## NiPS3 (nickel hexathiohypodiphosphate) (C2/m)
vdW-DF-cx results
theoretical smallest direct gap: 0.573 eV
experiment: band gap 1.6 eV

## NaInV2O6 (C2/c)
PBE+U results
formation energy: -2.18 eV/atom